Computed values

formula, space group, case, theory, remark, highest optical phonon frequency at Γ [1/cm], observed
NiV, P21/m, "ε_[010] = +1.6%, uniaxial", HSE12s, without LO-TO splitting, 293, -
GaIrTiSr, F-43m, -, r2SCAN, without LO-TO splitting, 217, -
ordered ZnS0.2Te0.8, R3m, -, Stillinger-Weber (force field), without LO-TO splitting, 399, -
zinc-blende MgSe, F-43m, +0.75% biaxial strain in the (111) plane, PET-MAD-S 1.6 (machine-learned potential), without LO-TO splitting, 272, -
Cd2SnRb2Te4, C2/m, at the lattice parameters of Rb2SnZn2Te4, PET-OMAD-S (machine-learned potential), without LO-TO splitting, 169, -
Nb4Rh4Sn3Sb, P-43m, on the lattice of Nb4Rh4Bi3Sb, r2SCAN, without LO-TO splitting, 197, -
CrB-type VB, Cmcm, -1.2% biaxial strain in the (100) plane, PBEsol, without LO-TO splitting, 829, -
pyrite-type GeN2, -, -, r2SCAN, without LO-TO splitting, 984, -
ordered GeS0.5Se1.5, Cm, "(001)-plane biaxial strain: -3.6%, cell clamped out of plane", r²SCAN+D3(BJ), without LO-TO splitting, 422, -
ordered WS1.5Te0.5, P3m1, "ε_[11-20] = -2%, uniaxial", rVV10, without LO-TO splitting, 404, -
ordered Mg0.5Hg0.5O, R-3m, -, r²SCAN+D3(BJ), without LO-TO splitting, 690, -
AgF2, P21/c, +1% isotropic strain within the (001) plane, PBEsol, without LO-TO splitting, 468, -
wurtzite GaN, P63mc, +2.25% shear strain between [1-100] and [11-20], LDA, without LO-TO splitting, 697, "unstrained GaN (P63mc): highest zone-centre phonon 692 cm⁻¹ (300 K, inelastic x-ray scattering)"
HgGa4Sb4Te, R3m, -2% uniaxial strain along [11-20], PBEsol, without LO-TO splitting, 219, -
Sr3Lu2Ag2O5Se2, I4/mmm, -, r2SCAN, without LO-TO splitting, 717, -
monoclinic Ag2CO3, -, "[001], [010] shear strain component = +1.5%", PET-OMat-S+D3(BJ) (machine-learned potential), without LO-TO splitting, 1482, -
Cd3MgSeTe3, P3m1, -, PET-OMAD-S+D3(BJ) (machine-learned potential), without LO-TO splitting, 275, -
ZnHg2MgTe4, P3m1, at the lattice parameters of CdHg2ZnTe4, r2SCAN, without LO-TO splitting, 258, -
Ga3Pt2Y, P6/mmm, -, PBEsol, without LO-TO splitting, 283, -
Pt4VMnHf2, Cmmm, -, PET-OMat-S (machine-learned potential), without LO-TO splitting, 217, -
BiAgCs2Cl6 double perovskite, Fm-3m, -, PBEsol, without LO-TO splitting, 274, "highest zone-centre phonon 280 cm⁻¹ (single crystal, Raman spectroscopy at 532 nm)"
TaZn, P4/mmm, -, PET-MAD-S 1.6 (machine-learned potential), without LO-TO splitting, 229, -
Al2BP2As, P3m1, -, PET-MAD-S 1.6+D3(BJ) (machine-learned potential), without LO-TO splitting, 697, -
Ag4Li2InGa, Cmmm, on the lattice of Ag4Zn2InGa, PET-OMat-S (machine-learned potential), without LO-TO splitting, 326, -